Within DFT-HSE06, ScYN2 in Cmmm is found to have a calculated band gap Eg of 0.96 eV. TlOCl in Pmmn was studied in M06-2X, where its calculated band gap Eg equals 4.79 eV. Within r2SCAN+D3(BJ), monoclinic ordered GaTe0.75Se0.25 in Pm is found to have a calculated band gap Eg of 0.71 eV. Within r2SCAN+SOC, tetragonal BaRhSi3 (barium rhodium silicide) in I4mm is found to have a calculated band gap Eg of 0.00 eV. monoclinic AsBa2In2P3Sr in Cm was studied in DFT-HSE06, where its calculated band gap Eg equals 0.90 eV. tetragonal Ni3Sn intermetallic in I4/mmm (-3% biaxial strain in (110), no Poisson relaxation) was studied in rev-vdW-DF2, where its calculated band gap Eg equals 0.00 eV. As measured, unstrained Ni3Sn (P63/mmc) has a band gap of 0 eV (a metal, no gap). Within DFT-HSE06, Mg2SiGeAs4 in I-4 is found to have a calculated band gap Eg of 1.89 eV. Within DFT-HSE06, trigonal ordered Sr0.5Ca0.5AuGa in P-3m1 (under uniaxial strain of +0.75% in the [1-100] direction) is found to have a calculated band gap Eg of 0.00 eV. tetragonal Hf3Zn2In intermetallic in P4/mmm (under uniaxial strain of +0.5% in the [001] direction) was studied in DFT-HSE06, where its calculated band gap Eg equals 0.00 eV. Within DD-RSH-CAM, orthorhombic B4NP3 in Imm2 (+2% equibiaxial strain in (010)) is found to have a calculated band gap Eg of 0.92 eV. monoclinic ordered BiSeI0.5Br0.5 in Pm was studied in r2SCAN+D3(BJ), where its calculated band gap Eg equals 1.57 eV. Within DD-r2SCANH, monoclinic ordered LiAlSe1.5Te0.5 in C2 is found to have a calculated band gap Eg of 4.21 eV. tetragonal GaAl5P6 (gallium aluminum phosphide) in P-4m2 was studied in evGW@r2SCAN, where its calculated band gap Eg equals 2.50 eV. In2Al2N3As in Cm (on the lattice of In2Al2N3P) was studied in DFT (LDA), where its calculated band gap Eg equals 0.00 eV. monoclinic Mg3Cd3HfO8 (magnesium cadmium hafnium oxide) in C2/m was studied in DFT-HSE06, where its calculated band gap Eg equals 2.55 eV. zinc blende indium(III) nitride (-2.4% equibiaxial strain in (001)) was studied in DFT (LDA), where its calculated band gap Eg equals 0.00 eV. Measurements on unstrained InN (zincblende, F-43m) find a band gap of 0.61 eV (direct). monoclinic AsPPdRb2 in P21/m was studied in DFT-HSE06, where its calculated band gap Eg equals 1.70 eV. wurtzite boron phosphide in P63mc (under uniaxial strain of +0.8% in the [11-20] direction) was studied in GLLB-SC, where its calculated band gap Eg equals 1.53 eV. In experiments on unstrained BP (F-43m), the band gap is 2.0 eV (298 K). Within AM05, tetragonal MgSiTe4Tl2 in I-42m (under uniaxial strain of +3% in the [100] direction) is found to have a calculated band gap Eg of 0.61 eV. Within DD-PBE0, Ca2MgS3 in Immm is found to have a calculated band gap Eg of 4.10 eV. hexagonal LiCdSb (lithium cadmium antimonide) in P63mc was studied in WC (remark: doubtful: the gap is so narrow that the bands may be crossed or inverted), where its calculated band gap Eg equals 0.14 eV. rhombohedral gadolinium orthogallate in R-3c (lattice parameters set to GdAlO3 values) was studied in r2SCANh, where its calculated band gap Eg equals 6.54 eV. Mg2HgZn3O6 in P3m1 was studied in DFT-HSE06, where its calculated band gap Eg equals 1.20 eV. Within DFT-HSE06, monoclinic ordered Cs0.5K0.5LiSnS2 in Cm is found to have a calculated band gap Eg of 2.11 eV.